{"compound": "C9H13N3O3", "space_group": "No. 2", "method": "r2SCAN+rVV10", "cell volume per atom [Å³ per atom]": 8.4}
{"compound": "Mg1 Ru1 Sn1", "space_group": "No. 107", "method": "r2SCAN meta-GGA", "cell volume per atom [Å³ per atom]": 17.1}
{"compound": "C4H12AuN", "space_group": "No. 129", "measured": "volume 8.71 Å³/atom (93 K, diffraction)", "method": "r2SCAN+rVV10", "cell volume per atom [Å³ per atom]": 8.3}
{"compound": "Ga4 Ni4 Y3", "space_group": "No. 71", "method": "r2SCAN meta-GGA", "cell volume per atom [Å³ per atom]": 17.5}
{"compound": "silver zinc phosphate", "space_group": "No. 4", "measured": "AgZnPO4 (P21/c): volume 14.08 Å³/atom (296 K, diffraction)", "method": "r2SCAN meta-GGA", "cell volume per atom [Å³ per atom]": 13.2}
{"compound": "Sc6 Se8 Zr1", "space_group": "No. 225", "method": "r2SCAN meta-GGA", "cell volume per atom [Å³ per atom]": 21.3}
{"compound": "Mo5 Ti4 V2", "space_group": "No. 2", "method": "r2SCAN meta-GGA", "cell volume per atom [Å³ per atom]": 15.5}
{"compound": "Na2 S4 Sb1 Tl1", "space_group": "No. 114", "method": "r2SCAN+rVV10", "cell volume per atom [Å³ per atom]": 24.4}
{"compound": "Au1 Ca2 In2 Pd3", "space_group": "No. 156", "method": "r2SCAN meta-GGA", "cell volume per atom [Å³ per atom]": 20.9}
{"compound": "C16H21BrO", "space_group": "No. 4", "method": "r2SCAN+rVV10", "cell volume per atom [Å³ per atom]": 9.0}
{"compound": "Ag1 Se8 Zr4", "space_group": "No. 166", "method": "r2SCAN+rVV10", "cell volume per atom [Å³ per atom]": 25.4}
{"compound": "Ti3PdC2", "space_group": "P63/mmc", "method": "r2SCAN meta-GGA", "cell volume per atom [Å³ per atom]": 12.2}